Computed values

LDA run on Si3GeSn2(1 0 0) surface (Imm2), H-capped slab of thickness 4.1 Å finished: ionisation energy = 4.99 eV
PET-OMat-S (machine-learned potential) run on ScHfCu2 (P4/mmm) finished: atomic volume = 17.1 A^3/atom
PBEsol run on Ni2TlS2 (I4/mmm) finished: atomic volume = 17.3 A^3/atom [experimental value: volume 18.36 Å³/atom (diffraction)]
PBEsol run on NaTl (Fd-3m), (001) surface, 7.5 Å film (remark: doubtful) finished: near-Fermi-level density of states (DOS, window half-width ≈ 0.2 eV) = 0.600 states/eV per atom
PBE run on PtCuAl4 (I422) finished: ΔEf = -0.45 eV/atom
HSE06@PBE run on SnO2 (P3221), (0001) surface, 10.6 Å film finished: computed direct band gap = 3.310 eV [experimental value: bulk SnO2 (P42/mnm): band gap 3.6 eV (bulk)]
PBE run on Cs2ClBr (R-3m) finished: C33 = 16.11 GPa, C44 = 8.02 GPa
PBE run on RhCo2(10-10) surface (P-3m1), slab thickness = 9.0 Å finished: near-Fermi-level density of states (DOS, window half-width ≈ 0.2 eV) = 1.326 states/eV per atom, spin polarization P close to the Fermi level = -44.93 %, highest spin moment of any atom = 1.934 μ_B
MACE-MPA-0 (machine-learned potential) run on BaSrHgBi2 (Ima2) finished: ΔEf = -0.68 eV/atom
PBEsol run on CoNiAl2 (P4/mmm), (110) surface, 4.0 Å film finished: electron work function = 4.82 eV
SevenNet-0 (machine-learned potential) run on GeC5(11-20) surface (P3m1), slab thickness = 8.3 Å finished: surface energy σ = -0.93 J/m^2
r²SCAN run on IrSi (P213), (001) surface, 4.7 Å film (remark: doubtful: it includes the strain energy of another functional's geometry) finished: surface energy σ = 1.37 J/m^2
MS2 run on chalcopyrite CuGaSe2(1 1 0) surface (I-42d), slab thickness = 7.9 Å (remark: doubtful: it includes the strain energy of another functional's geometry) finished: surface energy σ = 0.38 J/m^2
PET-OMat-S (machine-learned potential) run on Al2CO (Ima2) finished: atomic volume = 11.6 A^3/atom
PBE+D3(BJ) run on GeSSe (P-3m1), neutral Se vacancy, 54-atom simulation cell finished: near-Fermi-level density of states (DOS, window half-width ≈ 0.4 eV) = 0.196 states/eV per atom
MACE-MPA-0+D3(BJ) (machine-learned potential) run on BPS4 (I222), neutral B vacancy, 36-atom supercell at +2.4% equibiaxial strain parallel to (001), pure elements as reservoirs finished: formation energy E_f = 2.82 eV
PBE run on orthorhombic GeS, two-dimensional structure, thickness of 3 layers finished: ionisation energy = 4.99 eV [experimental value: GeS (orthorhombic layered, Pnma): ionisation energy 5.74 eV (XPS)]
PBEsol run on Mg2Si (Fm-3m), neutral interstitial Li atom, Si-rich limit, 24-atom supercell finished: formation energy E_f = -0.10 eV
PBEsol run on fergusonite YNbO4, Ta replacing Nb, 1 of 4 replaced finished: computed widest gap in the density of states around EF = 3.584 eV, computed electronic gap between occupied and empty levels = 3.584 eV [experimental value: undoped YNbO4 (monoclinic fergusonite, C2/c): band gap 4.56 eV (powder, 300 K, diffuse reflectance)]
PBEsol run on Cs2CdS2O6 (R-3m) (remark: doubtful) finished: c = 20.89 Å
PBEsol run on FeNiF4 (Cmmm) finished: softest optical mode frequency at q = 0 (negative if unstable) = 52.35 cm^-1
PBE run on Ba2ZrTiO6 (P4mm), neutral O vacancy (next to 2 Zr), 40-atom cell (remark: doubtful) finished: net spin magnetization integrated over the cell = 0.000 μ_B
PBE run on HfTiC2 (P4/mmm), F replacing C (next to 2 Hf and 4 Ti), 1 of 16 replaced finished: near-Fermi-level density of states (DOS, window half-width ≈ 0.4 eV) = 0.225 states/eV per atom
PBEsol run on PdTa2S2Se4 (Cm) (remark: doubtful: it includes the strain energy of another functional's geometry) finished: ΔEf = -0.77 eV/atom